DFT results

Crystal & Symmetry & Case & Method & Remark & Result & expt. \\
\hline
delta3-molybdenum mononitride & - & biaxially strained by +1.5% in the (0001) plane & DFT-LDA & - & density of states within about 0.4 eV of the Fermi level 0.391 states/eV per atom & - \\
marcasite-type ruthenium diantimonide & - & - & PET-MAD-S 1.6+D3(BJ) (machine-learned potential) & - & lowest optical phonon at the zone centre (negative if imaginary) 92.42 cm⁻¹ & - \\
SrCaHf₂O₆ (strontium calcium hafnium oxide) & P4/mmm, No. 123 & - & GGA-PBE & - & volume 14.0 Å³ per atom & - \\
intermetallic Nb₃Mn₈Al & P3m1, No. 156 & biaxially strained by -3% in the (0001) plane & GGA-PBE & - & lattice constant a 4.622 Å; lattice constant c 8.110 Å; density 8.248 g/cm³; mean distance to the nearest neighbour 2.429 Å; shortest distance from Al to its first shell of neighbours 2.715 Å; longest distance from Al to its first shell of neighbours 2.900 Å & - \\
InGaAs₂ (indium gallium arsenide) & P3m1, No. 156 & biaxially strained by -1% in the (0001) plane & GGA-PBE & - & lowest optical phonon at the zone centre (negative if imaginary) 44.21 cm⁻¹ & - \\
TiTaNbN₃ (titanium tantalum niobium nitride) & Imm2, No. 44 & biaxially strained by +2.4% in the (010) plane & GGA-PBEsol & - & volume 10.5 Å³ per atom & - \\
SnSi₄Ge₅ & I-4m2, No. 119 & biaxially strained by -2.4% in the (001) plane & GGA-PBEsol & - & volume 22.1 Å³ per atom & - \\
In₃AlP₃As & P3m1, No. 156 & uniaxial [0001] strain of +1.5% & r2SCAN meta-GGA & - & volume 25.2 Å³ per atom & - \\
CoNiAs₂ (cobalt nickel arsenide) & P-3m1, No. 164 & uniaxial [11-20] strain of -0.8% & PW91 & - & theoretical band gap 0.00 eV & - \\
In3GaSb2P2 & Cmm2 & - & PET-OMAD-S (machine-learned potential) & - & lowest optical phonon at the zone centre (negative if imaginary) 41.08 cm⁻¹ & - \\
intermetallic Fe₂Pt₃AuNi₂ & Pmm2, No. 25 & - & GGA-PBE & - & theoretical band gap 0.00 eV & - \\
Al₂AsSb & P-4m2, No. 115 & - & r2SCAN meta-GGA & - & hole mass (harmonic mean over directions) 0.219 m_e; shear modulus (Hill average) 37.86 GPa; Young's modulus (Hill average) 94.99 GPa; elastic constant C11 122.1 GPa; elastic constant C12 24.43 GPa & - \\
scheelite strontium tungsten oxide & I4₁/a, No. 88 & uniaxial [001] strain of +3.6% & PET-MAD-S 1.6 (machine-learned potential) & - & volume 14.9 Å³ per atom & - \\
PbSiSb₂ & R3m, No. 160 & - & DFT-LDA & - & density of states within about 0.2 eV of the Fermi level 0.299 states/eV per atom; mean Fermi velocity 5.041 10⁵ m/s & - \\
HfPdSi2 & Pmc21 & - & GGA-PBE & - & density of states within about 0.2 eV of the Fermi level 0.358 states/eV per atom & - \\
intermetallic AlCu & P4/mmm, No. 123 & uniaxial [110] strain of -0.75% & r2SCAN meta-GGA & doubtful: it relaxed to a cell whose proportions differ from the given one's by over 8% & volume 13.0 Å³ per atom & unstrained AlCu (C2/m): volume = 14.03 Å³/atom (diffraction) \\